Calculated properties

* orthorhombic platinum silicide: PET-MAD (a learned potential that was trained on r²SCAN), at its own relaxed structure and not DFT's formation energy -0.69 eV/atom; vs measured: formation enthalpy = -120 kJ/mol (298.15 K)
* ZrCl3 (P63/mcm): optB86b-vdW formation energy -1.98 eV/atom; vs measured: ZrCl3 (phase not stated): formation enthalpy = -719.6 kJ/mol
* marcasite-type As2Os: BLYP formation energy -0.09 eV/atom
* stannite Cu2ZnGeSe4 (I-42m): r²SCAN+D3 formation energy -0.41 eV/atom
* GdNi (Cmcm): RPBE formation energy -0.40 eV/atom; vs measured: formation enthalpy = -60.6 kJ/mol (powder, direct synthesis calorimetry)
* bismuthinite (bismuth sulfide) (Pnma): HSE formation energy -0.35 eV/atom; vs measured: formation enthalpy = -143.1 kJ/mol (orthorhombic, 298 K)
* Li2BeF4 (R-3): BLYP formation energy -3.31 eV/atom; vs measured: formation enthalpy = -2274 kJ/mol, or -3.367 eV/atom (298 K)
* delafossite copper aluminum oxide (R-3m): PBE0 formation energy -2.21 eV/atom
* alpha-Bi2O5Se (Aem2): PBE0 formation energy -1.08 eV/atom; vs measured: formation enthalpy = -902.5 kJ/mol (298.15 K, determinations scatter widely, none recommended, solution calorimetry)
* monoclinic KSb (P21/c): HSE formation energy -0.50 eV/atom; vs measured: formation enthalpy = -82.42 kJ/mol (298.15 K, National Bureau of Standards selected value)
* C15 HfMo2: LAK formation energy -0.16 eV/atom; vs measured: formation enthalpy = -19.2 kJ/mol (powder, high-temperature direct synthesis calorimetry)
* monoclinic copper(II) fluoride: vdW-DF3-opt2 formation energy -1.61 eV/atom; vs measured: formation enthalpy = -126.9 kcal/mol (298 K)